Simulation summary

LDA predicts that Co4Pt3Pd [Pmmm] (at 16 GPa) has a net magnetic moment of 1.01 μB/atom.
SevenNet-l3i5 (machine-learned potential) predicts that Zn3Bi2 [Pn-3m] has a volume of 28.9 Å³/atom.
PBEsol gives an isolated sheet of HfSnSe4 (-1% biaxial strain in its plane) an energy relative to the unstrained cell of 2.250 meV/atom and a mean in-plane stress, positive in tension of -0.830 N/m.
PBEsol predicts that Mg3ZnO4 [Pm-3m] (remark: doubtful) has a hole mass (harmonic mean over directions) of 0.721 m_e.
PBEsol gives MgGeO3 [C2/m] (+2% biaxial strain in the (001) plane, other dimensions held) (remark: doubtful) an energy relative to the unstrained cell of 7.341 meV/atom.
r2SCAN predicts that OsNi2Si [Fm-3m] (on the lattice of MnNi2Si) has a density of states within about 0.2 eV of the Fermi level of 0.850 states/eV per atom, a mean Fermi velocity of 2.331 10⁵ m/s and a largest spin moment on one atom of 0.000 μB.
LDA predicts that W4Se3Te5 [P3m1] has a calculated smallest direct gap of 0.959 eV.
PBE gives delta′-NbN [P63/mmc] (+3% uniaxial strain along [0001]) (remark: without LO-TO splitting) a highest zone-center phonon frequency of 605 cm-1.
revPBE+D3(BJ) gives chalcopyrite ZnSnP2 [I-42d] a volume of 22.1 Å³/atom.
RPBE predicts that an isolated sheet of NiTiO2Br2 has a calculated band gap of 0.21 eV.
PBEsol gives B11 TiCu a formation energy of -0.16 eV/atom. Measurements on TiCu (P4/nmm) find a formation enthalpy of -22.2 kJ/mol (powder, calorimetry).
PBE+U gives Gd5Ge2Sb2 [Cmce] a net magnetic moment of 4.21 μB/atom.